Task: estimate the DFT (r2SCAN) result for SrGa2O(BO3)2 (R-3c).
Answer: V/N 14.7 Å³ per atom
Measurements on SrGa2O(BO3)2 (Cmcm) find a volume of 11.67 Å³/atom (diffraction).

Task: estimate the r2SCAN+rVV10 result for a (1 0 2)-oriented Ga4 Ge1 Sb2 Se1 surface (I-42m).
Answer: ionization potential 4.92 eV